First-principles data

[HSE06 hybrid DFT] InAl3Bi4 (P3m1), on the lattice of InAl3Sb4: calculated energy band gap = 0.24 eV
[PBEsol+DMFT] Hf2Zr3TiN6 (P-62m, no. 189): largest long-lived d-shell local moment in the paramagnetic state = 0.100 Bohr magnetons, max. d-shell μ_inst = 1.414 Bohr magnetons, ratio of the quasiparticle effective mass to the band mass = 1.050
[MACE-MPA-0 (machine-learned potential)] hexagonal ZrO: volume per atom = 13.1 Å3/atom [experiment: ZrO (Fm-3m): volume 12.33 Å³/atom (diffraction)]
[DSH] Li2SnGeSe2S2 (Cm, no. 8): calculated energy band gap = 2.72 eV
[DFT (PBEsol)] SrAu2AlSn (Imm2): elastic Debye temperature θD = 179.5 K
[DFT (PBEsol)] VTaMoRu (P4mm, no. 99): incompressibility = 257 GPa
[HSE06 hybrid DFT] HfZr2B6 (P6/mmm, no. 191): incompressibility = 255 GPa
[WC] Sc2InN (C2/m): electronic DOS in a window of about ±0.4 eV centered on the Fermi energy = 0.540 states/eV per atom
[DFT (PBEsol)] V3Cu2 (I4/mmm, no. 139), at 4 GPa: volume per atom = 12.1 Å3/atom
[optB86b-vdW] Ti4Co7Ni (P2/m, no. 10): electronic DOS in a window of about ±0.4 eV centered on the Fermi energy = 1.411 states/eV per atom
[HSE06 hybrid DFT] Ba4Ca2HfO8 (I4/mmm, no. 139): density = 5.466 g/cc, ⟨dNN⟩ = 2.382 Å, cell parameter a = 7.403 Å, lattice constant c = 10.38 Å, average distance from Ba to its 6 nearest neighbors = 2.639 Å, average distance from Ca to its 6 nearest neighbors = 2.636 Å
[HSE06 hybrid DFT] CaPt3B (P4mm), on the lattice of LaPt3B: electronic DOS in a window of about ±0.2 eV centered on the Fermi energy = 0.283 states/eV per atom
[BEEF-vdW] MgZn2O3 (P3m1, no. 156), +1% isotropic strain within the (0001) plane: volume per atom = 12.6 Å3/atom
[DFT-LDA] WCo2Al3 (P4/mmm, no. 123): electronic DOS in a window of about ±0.2 eV centered on the Fermi energy = 0.523 states/eV per atom
[DFT (PBEsol)] In4SnPb3 (C222): electronic DOS in a window of about ±0.4 eV centered on the Fermi energy = 0.490 states/eV per atom, excess enthalpy over a mechanical mixture of I41/amd InSn and I41/amd InPb = 2.312 meV/atom
[OFR2] CaYIr4 (F-43m, no. 216), +3% isotropic strain within the (001) plane: electronic DOS in a window of about ±0.2 eV centered on the Fermi energy = 0.895 states/eV per atom, E(ε) − E(0) = 23.74 meV/atom, average in-plane stress (σxx + σyy)/2 (tensile > 0) = 7.135 GPa
[PET-MAD-S 1.6 (machine-learned potential)] Al8Ge (I4/mmm): heat of formation = 0.07 eV per atom
[PET-OMat-S (machine-learned potential)] CeCoGe3 (I4mm, no. 107), ε = +1% along [100], all other strain components zero (remark: without LO-TO splitting): highest Γ-point phonon frequency = 291 cm⁻¹
[PET-OMat-S (machine-learned potential)] CuSn2Sb (R-3m, no. 166): lowest zone-center optical phonon frequency (negative if imaginary) = 48.85 cm⁻¹
[HSE06 hybrid DFT] CaWS4 (I41/a, no. 88): calculated minimum direct energy gap = 1.741 eV
[HSE06 hybrid DFT] LaAlSeS (Pm, no. 6), +1.6% isotropic strain within the (001) plane: d_max from La to its first coordination shell = 3.196 Å
[rVV10] CuF3 (C2/m, no. 12), -2.4% isotropic strain within the (001) plane: largest local magnetic moment (spin contribution) = 1.102 Bohr magnetons, E(ε) − E(0) = 5.907 meV/atom, average in-plane stress (σxx + σyy)/2 (tensile > 0) = -3.219 GPa
[AM05] Ta3AlC2 (P63/mmc), +0.5% uniaxial strain along [1-100]: electronic DOS in a window of about ±0.4 eV centered on the Fermi energy = 0.195 states/eV per atom
[MACE-MPA-0+D3(BJ) (machine-learned potential)] AlSiS (R-3m), +1.5% biaxial strain in the (0001) plane: E(ε) − E(0) = 3.305 meV/atom, average in-plane stress (σxx + σyy)/2 (tensile > 0) = 1.714 GPa